Calculated properties

AuS2Cl (C2221)
functional: PBEsol+D3
electron effective mass m*: 0.43 m₀

Au3In (Pmmn), +0.75% shear strain between [010] and [100]
functional: LDA
near-Fermi-level density of states (DOS, window half-width ≈ 0.2 eV): 0.306 states/eV per atom

CaScPb$_{6}$ (P4/mmm, tetragonal), lattice parameters set to CaScIn$_{6}$ values
functional: N12
near-Fermi-level density of states (DOS, window half-width ≈ 0.2 eV): 0.514 states/eV per atom

Pb$_{3}$Cd$_{2}$S$_{5}$ (I4/mmm, tetragonal)
functional: r²SCAN
computed min. direct gap: 1.008 eV

Mo2GaC MAX phase (P63/mmc), +6.75% shear strain between [1-100] and [11-20]
functional: mBEEF
near-Fermi-level density of states (DOS, window half-width ≈ 0.2 eV): 0.552 states/eV per atom

Pb$_{3}$SnSe$_{4}$ (I$\bar{4}$2m, tetragonal)
functional: GGA-PBEsol
volume: 29.7 Å3/atom

FeAu$_{9}$Zn$_{2}$ (P4/mmm, tetragonal)
functional: PET-OMat-S (machine-learned potential)
second-order elastic constant C$_{44}$: 23.63 GPa
Hill-averaged Poisson ratio: 0.438
longitudinal wave velocity of the polycrystalline aggregate: 3.051 km s⁻¹
aggregate shear-wave velocity V$_{S}$: 1.016 km s⁻¹
elastic Debye temperature θ$_{D}$: 133.6 K

HfNbN (P4/nmm, tetragonal)
functional: GGA-PBEsol
second-order elastic constant C$_{33}$: 417.1 GPa
second-order elastic constant C$_{44}$: 106.0 GPa
Hill-averaged Poisson ratio: 0.285
longitudinal wave velocity of the polycrystalline aggregate: 5.711 km s⁻¹
aggregate shear-wave velocity V$_{S}$: 3.132 km s⁻¹
elastic Debye temperature θ$_{D}$: 433.4 K

Hf$_{5}$Os$_{4}$Co (P4/mmm, tetragonal), -3% (001) biaxial strain
functional: GGA-PBEsol
volume: 16.0 Å3/atom

barium squarate (I4$_{1}$/amd, tetragonal)
functional: HSE
computed min. direct gap: 5.673 eV

lead metastannate (Fd$\bar{3}$m, cubic)
functional: HISS
volume: 14.6 Å3/atom
experimental value: volume 15.39 Å³/atom (diffraction)

Y$_{3}$MnAl$_{3}$SiGe (P$\bar{6}$, hexagonal), moments aligned ferromagnetically
functional: LDA
magnetization M: 0.17 μB per atom